Q: What does PET-OMAD-S (machine-learned potential) give for ordered Cd₀.₅Zn₀.₅Se [R3m, no. 160]?
A: The cell volume per atom is 25.2 Å³/atom.

Task: estimate the LDA result for TiSiO₄ [F4̄3m, no. 216].
Answer: cell volume per atom 20.1 Å³/atom

Q: What does GGA-PBEsol give for GdLiO₂ [I4₁/amd, no. 141]?
A: The computed VBM–CBM gap is 3.03 eV.

Q: What does GGA-PBE give for CuPt-ordered GaAs₀.₅Sb₀.₅ [R3m, no. 160]?
A: The formation energy per atom is -0.22 eV/atom.

Q: What does HSE06@PBE give for GeO₂ [P6₄22, no. 181]?
A: The computed direct band gap is 5.197 eV.
Experimentally, GeO2 (rutile, P42/mnm) has a band gap of 4.68 eV.

Task: estimate the MACE-MPA-0 (machine-learned potential) result for CsCl-type RhMg [Pm-3m].
Answer: formation energy per atom -0.47 eV/atom

Q: What does r²SCAN give for NbMoS2Se2 [Pm]?
A: The mean density of states in a window of roughly ±0.2 eV centred on EF is 0.549 states/eV per atom.

Task: estimate the PET-OMat-S (machine-learned potential) result for Fe2CoNiB4 [Pm] (-1% biaxial strain in the (001) plane).
Answer: cell volume per atom 7.8 Å³/atom

Q: What does rev-vdW-DF2 give for Ga2Se2Te [R3m]?
A: The formation energy per atom is -0.34 eV/atom.

Task: estimate the r²SCAN result for AlScGa₂O₆ [R3, no. 146] (remark: doubtful: it includes the strain energy of another functional's geometry).
Answer: formation energy per atom -2.82 eV/atom

Q: What does r²SCAN give for hcp Cu (at p = 4.5 GPa)?
A: The cell volume per atom is 11.2 Å³/atom.
Measurements on Cu (Fm-3m) at ambient pressure find a volume of 11.83 Å³/atom (diffraction).

Task: estimate the Stillinger-Weber (force field) result for ordered ZnS₀.₅Te₀.₅ [R3m, no. 160].
Answer: modulus of rigidity (Hill average) 36.49 GPa, VRH Young's modulus 97.05 GPa, C11 175.3 GPa, C12 85.67 GPa, C13 58.39 GPa and C33 123.1 GPa

Q: What does HSE06@PBE give for ordered Hf₀.₅Zr₀.₅O₂ [P3̄m1, no. 164]?
A: The computed VBM–CBM gap is 6.03 eV.

Task: estimate the LDA result for a sheet of YCI.
Answer: mean density of states in a window of roughly ±0.2 eV centred on EF 0.273 states/eV per atom

Task: estimate the PBE+D3(BJ) result for MoSTe [R3m] (-1.5% biaxial strain in the (0001) plane).
Answer: cell volume per atom 19.9 Å³/atom

Q: What does r²SCAN give for ilmenite-type KSbO₃?
A: The mass density is 4.506 g/cm^3, the mean nearest-neighbor separation is 2.118 Å, the a-axis lattice constant is 5.396 Å, the lattice constant c is 18.31 Å and the avg. NN distance at the K site (6 neighbors) is 2.735 Å.
As measured, it has a = 5.361, c = 18.211 Å (diffraction).

Q: What does GGA-PBEsol give for ordered Si₂.₅Ge₀.₅C₂ [R3m, no. 160] (remark: doubtful: the cell's symmetry or starting geometry may have kept it from a lower structure)?
A: The a-axis lattice constant is 3.053 Å, the lattice constant c is 44.49 Å, the mass density is 3.622 g/cm^3, the mean nearest-neighbor separation is 1.939 Å, the shortest Si–neighbor distance in the first coordination shell is 1.869 Å and the longest center-to-vertex distance in the Si coordination polyhedron is 1.913 Å.

Task: estimate the r²SCAN result for B3 ZnO.
Answer: formation energy per atom -1.65 eV/atom
As measured, ZnO (zincite, P63mc) has a formation enthalpy of -348.3 kJ/mol (298 K).

Q: What does GGA-PBE give for TiSiC₂ [P3m1, no. 156]?
A: The formation energy per atom is -0.18 eV/atom.

Task: estimate the PET-OMAD-S (machine-learned potential) result for SnSi₂C₃ [Imm2, no. 44].
Answer: cell volume per atom 14.3 Å³/atom

Q: What does GGA-PBE give for a two-dimensional (2D) nanosheet of SnTiS₄ (in-plane εxx = εyy = +1%)?
A: The E(ε) − E(0) is 1.394 meV atom⁻¹ and the mean in-plane 2D stress (positive = tensile) is 0.805 N/m.

Task: estimate the GGA-PBE result for ordered CdSe₀.₅Te₀.₅ [P3m1, no. 156] (remark: doubtful: it includes the strain energy of another functional's geometry).
Answer: formation energy per atom -0.48 eV/atom

Q: What does SevenNet-0 (machine-learned potential) give for NiAs-type MnSb [P63/mmc] (+2% biaxial strain in the (0001) plane)?
A: The cell volume per atom is 20.9 Å³/atom.
Experimentally, unstrained MnSb (P63/mmc) has a volume of 21.42 Å³/atom (diffraction).

Task: estimate the HSE result for ordered In₀.₆Ga₀.₄As [R3m, no. 160].
Answer: computed VBM–CBM gap 0.41 eV

Q: What does r2SCAN+rVV10 give for BAs [P6₃/mmc, no. 194] ((0001) in-plane biaxial strain of -1.5%) (remark: without LO-TO splitting)?
A: The top zone-centre optical mode is 889 cm^-1.
In experiments on unstrained BAs (zinc blende, F-43m), the highest zone-centre phonon is 698 cm⁻¹ (single crystal, 294 K, Raman spectroscopy).

Task: estimate the PET-OMat-S (machine-learned potential) result for InAu3O2 [Pmma] (+1.5% uniaxial strain along [001]).
Answer: E(ε) − E(0) 0.362 meV atom⁻¹ and longitudinal stress in uniaxial tension (+) or compression (−) 0.382 GPa

Task: estimate the PBE+D3(BJ) result for ordered MoS₀.₅Se₀.₅Te [P3m1, no. 156] ((0001) in-plane biaxial strain of +0.75%).
Answer: E(ε) − E(0) 1.305 meV atom⁻¹ and half-trace of the in-plane stress tensor (compression negative) 1.482 GPa

Task: estimate the PBE+D3(BJ) result for ZnTe [F4̄3m, no. 216].
Answer: cell volume per atom 28.2 Å³/atom
In experiments on it, the volume is 28.22 Å³/atom (diffraction).

Q: What does GGA-PBEsol give for ZnCu₂Ni [P4/mmm, no. 123] (at p = 1.5 GPa)?
A: The a-axis lattice constant is 3.532 Å, the lattice constant c is 3.635 Å, the mass density is 9.196 g/cm^3, the mean nearest-neighbor separation is 2.498 Å, the shortest Zn–neighbor distance in the first coordination shell is 2.498 Å and the longest center-to-vertex distance in the Zn coordination polyhedron is 2.534 Å.
When ZnCu2Ni (P4/mmm) at ambient pressure is measured, a = 3.635, c = 3.635 Å.

Q: What does PBE+U give for Cr₂BaB₂O₇ [C2, no. 5]?
A: The cell volume per atom is 15.9 Å³/atom.

Q: What does GW (G0W0@PBE) give for 4H-SnS₂ ((0001) in-plane biaxial strain of -0.8%)?
A: The computed direct band gap is 2.254 eV.
Experimentally, unstrained SnS2 (P-3m1) has a smallest direct gap of 2.88 eV (optical measurement).

Task: estimate the GGA-PBE result for Ti₂CN [P4/mmm, no. 123] ((001) in-plane biaxial strain of +2%).
Answer: cell volume per atom 10.2 Å³/atom